Simulation summary

At the LDA level, a two-dimensional (2D) nanosheet of 1T-PtSSe (1L) shows a theoretical minimum vertical band gap of 1.583 eV.
At the HSE06@PBE level, a (110) slab of hafnium zirconate (space group I4_1/a) (5.4-Å-thick slab) shows a theoretical minimum vertical band gap of 4.774 eV.
At the PBE level, the (001) surface of Sc2TaNbO8 (space group Immm) (3.4 Å film) shows a theoretical minimum vertical band gap of 2.364 eV.
According to PBE0@PBE, a (111) slab of fluorite cadmium(II) fluoride (15.9-Å-thick slab) has a theoretical minimum vertical band gap of 6.111 eV. Experiment gives bulk CdF2 (Fm-3m) a smallest direct gap of 8.4 eV.
According to PBEsol+D3, the (010) surface of LiBC5 (space group Amm2) (11.5 Å film) has a theoretical minimum vertical band gap of 1.134 eV.
At the HSE06 level, the (100) surface of ThOS (space group P4/nmm) (5.9 Å film) shows a theoretical minimum vertical band gap of 3.506 eV. As measured, bulk ThOS (P4/nmm) has a band gap of 2.22 eV (single crystal, single-crystal optical absorption).
At the PBE+D3 level, a (11-20) slab of delafossite copper indium oxide (10.1-Å-thick slab) (remark: doubtful: the gap is so narrow that the bands may be crossed or inverted) shows a theoretical minimum vertical band gap of 0.053 eV.
At the HSE06@PBE level, a (0001) slab of alpha-quartz silicon dioxide (space group P3_221) (11.0-Å-thick slab) shows a theoretical minimum vertical band gap of 5.585 eV. When bulk SiO2 (P42/mnm) is measured, the optical gap is 8.75 eV (single crystal, 290 K, optical absorption threshold).
According to HSE06, a two-dimensional (2D) nanosheet of BiSbSe2Te (space group R3m) (3-layer) has a theoretical minimum vertical band gap of 0.835 eV. In experiments on bulk BiSbSe2Te (tetradymite solid solution, R-3m), the band gap is 0.3 eV (77 K, scanning tunneling spectroscopy).
According to r2SCAN+D3(BJ)-ATM, a (010) slab of Rh2O3(II)-type indium sesquioxide (5.5-Å-thick slab) has a theoretical minimum vertical band gap of 1.089 eV. As measured, bulk In2O3 (Ia-3) has a band gap of 2.6 eV.
At the WC level, a (001) slab of perovskite magnesium metagermanate (7.4-Å-thick slab) shows a theoretical minimum vertical band gap of 1.869 eV. Experimentally, bulk MgGeO3 (Pbca) has an optical gap of 5.68 eV (polycrystal, 295 K, diffuse reflectance).
At the HSE06@PBE level, a (001) slab of HLi4P (space group I4_1/a) (6.0-Å-thick slab) shows a theoretical minimum vertical band gap of 2.335 eV.
According to HSE06, the (010) surface of HfTiO4 (space group P21/m) (3.8 Å film) has a theoretical minimum vertical band gap of 5.830 eV.
According to HSE06, O6Pb2SnTi (space group I4/m) has a theoretical minimum vertical band gap of 3.641 eV.
According to r2SCAN+rVV10, a (11-20) slab of Al4As2InP3 (space group R3m) (8.0-Å-thick slab) has a theoretical minimum vertical band gap of 1.826 eV.
According to LDA, a sheet of CuI (space group P3m1) (2 layers) has a theoretical minimum vertical band gap of 1.848 eV. When bulk CuI (F-43m) is measured, the band gap is 3.0 eV (approximate).
According to HSE06@PBE, MoS6Se2W3 (space group Cm) has a theoretical minimum vertical band gap of 2.026 eV.
According to PBE, a (11-20) slab of AsIn3Sb2 (space group P3m1) (4.5-Å-thick slab) has a theoretical minimum vertical band gap of 1.589 eV.
According to PW91, a (110) slab of CdO2Zn (space group P4/mmm) (4.5-Å-thick slab) (remark: doubtful: the gap is so narrow that the bands may be crossed or inverted) has a theoretical minimum vertical band gap of 1.517 eV.
At the HSE06@PBE level, a (11-20) slab of LiNbO3-type lithium metatantalate (10.3-Å-thick slab) shows a theoretical minimum vertical band gap of 5.312 eV. When bulk LiTaO3 (R3c) is measured, the smallest direct gap is 4.9 eV (298 K).
At the PBE+D3(BJ) level, a film, in (100) orientation, of Cl4H2Mg3 (around 7 Å in thickness, indices relative to the ordered structure's axes, outermost Cl exchanged for Br) shows a theoretical minimum vertical band gap of 4.259 eV.
According to HSE06@PBE, MoS2Se2W (space group Pm) has a theoretical minimum vertical band gap of 1.809 eV. As measured, MoS2Se2W (alloy, P63/mmc) has an optical gap of 1.74 eV (nanostructure, UV-Vis absorbance).
According to HSE06, a (010) slab of O5TaV (space group P2_1/m) (5.6-Å-thick slab) has a theoretical minimum vertical band gap of 3.670 eV.
According to r2SCAN, the (11-20) surface of Si2GeSn (space group P3m1) (8.2 Å film, hydrogen-capped) has a theoretical minimum vertical band gap of 2.110 eV.